Simulation summary

## CaCo3Ge4O12 (space group C2, no. 5)
PBE+U results
maximum site-projected spin moment: 2.750 μB

## BCo3Mo3 (space group Fd-3m, no. 227)
DFT-PBE results
maximum site-projected spin moment: 0.920 μB

## fcc Fe
DFT-PBE results
remark: not the ground state
maximum site-projected spin moment: 1.101 μB
transverse acoustic velocity v_T in polycrystalline form: 3.963 km s⁻¹
Θ_D (elastic): 595.2 K
experiment: ordered moment 0.7 μB (fcc, for Fe, metastable fcc phase); Fe (Im-3m): transverse speed of sound 3224 m/s (293 K); Fe (α, Im-3m): Debye temperature 467 K (bulk)

## Ca4Mn6O16W (space group Fmm2, no. 42)
DFT-r2SCAN results
maximum site-projected spin moment: 3.540 μB

## FeGe5O14Sr3 (space group C2, no. 5)
PBE+U results
maximum site-projected spin moment: 3.740 μB

## Rb2Ni3HfF12 (space group R-3m)
DFT-r2SCAN results
maximum site-projected spin moment: 1.770 μB

## CrOBr, sheet
DFT-PBE results
maximum site-projected spin moment: 2.578 μB

## Ruddlesden–Popper F4K2Ni
PBEsol+U results
maximum site-projected spin moment: 1.846 μB
experiment: ordered moment 2 μB (F4K2Ni type, for Ni)

## MnS2Zn (space group Cm, no. 8), biaxial ε_∥ = +0.5%, (001) plane
DFT-HSE06 results
maximum site-projected spin moment: 4.212 μB

## Mn2O4Zn (space group Imma, no. 74), biaxial ε_∥ = +1%, (001) plane
MS2 results
maximum site-projected spin moment: 4.199 μB

## Pb2TiTaO6 (space group P4/mmm)
DFT (LDA) results
remark: doubtful
maximum site-projected spin moment: 0.001 μB

## Cr3O19P5Rb (space group Cm, no. 8)
DFT-r2SCAN results
maximum site-projected spin moment: 2.390 μB

## BaMnSb2 (space group I4/mmm, no. 139), biaxial ε_∥ = +3%, (001) plane
DFT-r2SCAN results
maximum site-projected spin moment: 4.062 μB
experiment: BaMnSb2 (I4/mmm): ordered moment 3.95 μB (for Mn, at 4 K, by neutron diffraction, on a single crystal)

## Cs2I6MnNi (space group P-3m1, no. 164), -1.2% axial strain in the [1-100] direction
DFT-PBE results
maximum site-projected spin moment: 4.302 μB
ΔE vs. the undeformed cell: 0.301 meV atom⁻¹
σ_uniaxial (tensile > 0): -0.183 GPa

## CrNbO4 (space group Cmmm, no. 65), ferromagnetic (110) sheets with alternating magnetization
DFT-r2SCAN results
maximum site-projected spin moment: 2.410 μB

## AgCdMnF6 (space group C2/c)
DFT-r2SCAN results
maximum site-projected spin moment: 3.780 μB

## AgCrO2 (space group C2/m, no. 12)
DFT-r2SCAN results
maximum site-projected spin moment: 2.829 μB

## WVSe2Te2 (space group P-6m2), spins ferromagnetic
DFT-PBEsol results
maximum site-projected spin moment: 0.726 μB

## KRbMn2F6 (space group Fm-3m)
DFT-PBE results
maximum site-projected spin moment: 4.155 μB

## Fe5La3O14Si (space group P3, no. 143)
DFT-r2SCAN results
maximum site-projected spin moment: 4.030 μB

## rutile NiF2 (space group P42/mnm)
mBJ results
maximum site-projected spin moment: 1.859 μB
experiment: ordered moment 2 μB (tetragonal, for Ni, 23 K)

## Ba5O15V4Zr (space group P1, no. 1)
PBE+U results
maximum site-projected spin moment: 1.020 μB

## antiperovskite Fe3NRh, biaxial ε_∥ = -1%, (001) plane
DFT-PBE results
maximum site-projected spin moment: 2.522 μB
ΔE vs. the undeformed cell: 2.491 meV atom⁻¹
mean in-plane stress σ_∥ (positive = tensile): -3.665 GPa

## CuMn3O8Sc (space group P63mc, no. 186)
PBE+U results
maximum site-projected spin moment: 3.350 μB